Simulation summary

Crystal	Symmetry	System	lab value	Method	Remark	Result
tetragonal Al4P2AsSb	P-42m	uniaxial ε_[110] = -3.6%, ε⊥ = 0	-	MACE-MPA-0 (machine-learned potential)	-	lowest ω_opt(Γ) (< 0 if imaginary) 83.00 1/cm
trigonal Sc2YN3	P-3m1	(0001) in-plane biaxial strain of -1%	-	PET-OMat-S (machine-learned potential)	-	atomic volume 12.4 Å3/atom
Si2CGe	I-42d	-	-	GFN1-xTB (tight binding)	doubtful	electron effective mass m* 0.33 mₑ
β-GaSe	P6_3/mmc	-	GaSe (P-6m2): bulk modulus = 28.6 GPa (the Reuss average, which is a lower bound, from measured elastic constants)	PET-OMAD-S+D3(BJ) (machine-learned potential)	-	B0 39 GPa
monoclinic YSc6InN8	C2/m	(001) in-plane biaxial strain of +1.5%	-	PET-OMAD-S (machine-learned potential)	-	atomic volume 12.0 Å3/atom
SnMoS4	P-6m2	-2% biaxial strain in the (0001) plane	-	PBE+D3(BJ)	doubtful: the gap is so narrow that the bands may be crossed or inverted	calculated minimum direct band gap 1.187 eV
WMoS2Se2	P-6m2	+2% biaxial strain in the (0001) plane	WMoS2Se2 (alloy, P63/mmc): optical gap = 1.74 eV (nanostructure, UV-Vis absorbance)	LDA	-	calculated minimum direct band gap 0.480 eV
Ga4PBi2Sb	I-42m	at 2 GPa	-	PBE	-	atomic volume 28.4 Å3/atom
orthorhombic Pb2BiTaO6	Pmm2	-	-	LAK	-	electron effective mass m* 0.55 mₑ
rock-salt SiC	Fm-3m	-	SiC (phase not stated): formation enthalpy = -65.3 kJ/mol (298 K)	PET-MAD-S 1.6 (machine-learned potential)	doubtful: it includes the strain energy of another functional's geometry	E_f 0.46 eV/atom
tetragonal GaAlSb2	P-4m2	-	-	PBEsol	-	electron effective mass m* 0.11 mₑ
rhombohedral CsCrS2	R-3m	-	-	r2SCAN	-	B0 57 GPa